First-principles data

CoAgCu (Imm2), at 9 GPa / DFT-PBEsol / net spin moment: 0.51 Bohr magnetons per atom
iron platinum (FePt) (Pm-3m) / rSCAN (remark: not the ground state) / net spin moment: 1.81 Bohr magnetons per atom [expt.: FePt (L1_0, P4/mmm): saturation moment per atom = 1.7 μB (approximate value, magnetometry)]
VNCl (Cmmm), at 6 GPa / DFT-PBE / net spin moment: 0.17 Bohr magnetons per atom
Bi2RuFeO6 (C2/m), at 3 GPa / LAK / net spin moment: 0.60 Bohr magnetons per atom
FeCo3 (Pm-3m) / DFT (LDA) / net spin moment: 1.74 Bohr magnetons per atom
ZrMn2 (Fd-3m), on the lattice of ZrV2 / DFT-PBEsol / net spin moment: 0.64 Bohr magnetons per atom
InNiF4 (Pbcn) / PBE+U / net spin moment: 0.00 Bohr magnetons per atom
MnFeCo2 (P2/m), +2.4% isotropic strain within the (010) plane / DFT (r2SCAN) / net spin moment: 2.48 Bohr magnetons per atom
Mn2PBr (Cm), uniaxially strained by +2% along [100] / HSEsol / net spin moment: 0.00 Bohr magnetons per atom
V2MnSi (Fm-3m) / DFT-PBEsol (remark: doubtful) / net spin moment: 0.02 Bohr magnetons per atom
Hf2NbCr2C5 (R3m), (10-10)-layered antiferromagnetic order / DFT (r2SCAN) / net spin moment: 0.00 Bohr magnetons per atom
Fe5Co3Pt2 (P4/mmm), -3% biaxial strain in (001), no Poisson relaxation / PW91 / net spin moment: 1.93 Bohr magnetons per atom
Bi2FeAlO6 (P4/mmm), at 4.5 GPa / optB88-vdW (remark: doubtful) / net spin moment: 0.15 Bohr magnetons per atom
FeCoNi (Imm2), uniaxially strained by -0.5% along [010] / DFT-PBEsol / net spin moment: 1.59 Bohr magnetons per atom [expt.: unstrained Fe0.3333Co0.3333Ni0.3333 (alloy, Fm-3m): saturation moment per atom = 1.7 μB (5 K, SQUID magnetometry)]
Fe4Co3 (R3), at 10 GPa / DFT-PBE (remark: doubtful) / net spin moment: 1.22 Bohr magnetons per atom
rhombohedral BiFeO3 (R3c), +3% biaxial strain in the (0001) plane / MS2 / net spin moment: 0.00 Bohr magnetons per atom [expt.: BiFeO3 (perovskite): saturation moment per atom = 0.01 μB (in a saturating field, 5 K, weak ferromagnetism of canted antiferromagnet, epitaxial film, SQUID magnetometry)]
thallium manganese fluoride (TlMnF3) (Pm-3m), uniaxially strained by +0.75% along [001] / DFT (LDA) / net spin moment: 0.00 Bohr magnetons per atom
CoNi5O6 (P-3m1), +1.2% isotropic strain within the (0001) plane / AM05 / net spin moment: 0.08 Bohr magnetons per atom
K2NiF4-type Sr2VO4 / DFT-PBEsol / net spin moment: 0.12 Bohr magnetons per atom
HfTi2VO8 (Pmmm), +2% strain along [001], no Poisson relaxation / DFT-PBEsol / net spin moment: 0.08 Bohr magnetons per atom
BaCoOSe (Cmcm) / DFT-PBE / net spin moment: 0.75 Bohr magnetons per atom
SbFeO3 (R3m), uniaxially strained by -1.5% along [0001] / DFT-PBE / net spin moment: 0.00 Bohr magnetons per atom
MnNiP (P-62m) / rSCAN / net spin moment: 0.93 Bohr magnetons per atom
LaMnGa2 (P4/mmm), +1.2% biaxial strain in the (001) plane / DFT (r2SCAN) / net spin moment: 0.89 Bohr magnetons per atom